First-principles data

* beryllonite (NaBePO4): B3LYP energy of formation -2.69 eV per atom
* rocksalt BaTe: PBE energy of formation -1.82 eV per atom [measured: formation enthalpy = -64.4 kcal/mol (298 K)]
* RhGa3 (P4_2/mnm, no. 136): r2SCAN+D3 energy of formation -0.43 eV per atom [measured: formation enthalpy = -179 kJ/mol (by direct synthesis calorimetry)]
* MnGeAs2 (I-42d): vdW-DF2 energy of formation -0.04 eV per atom
* BaPd(IO3)4 (P1): LDA energy of formation -0.97 eV per atom
* hercynite (FeAl2O4): HSE06 energy of formation -2.73 eV per atom [measured: formation enthalpy = -1951 kJ/mol (298.15 K, assessed experimental thermochemistry)]
* C14 TaFe2: HSEsol energy of formation -0.01 eV per atom [measured: formation enthalpy = -57.8 kJ/mol]
* alpha-NaVO3: HSE06 energy of formation -2.38 eV per atom [measured: formation enthalpy = -274.04 kcal/mol, or -2.3767 eV/atom (298 K)]
* alpha-CeC2: PET-OMat (a learned potential that was trained on PBE), at its own relaxed structure and not DFT's energy of formation -0.18 eV per atom [measured: formation enthalpy = -97.1 kJ/mol (tetragonal, 298 K)]
* MoPt (Pmma, no. 51): HSE06+D3 energy of formation -0.38 eV per atom
* cotunnite-type SnCl2 (Pnma): r2SCAN energy of formation -1.14 eV per atom [measured: formation enthalpy = -325 kJ/mol (298 K)]
* PbO-type FeTe: r2SCANh energy of formation -0.24 eV per atom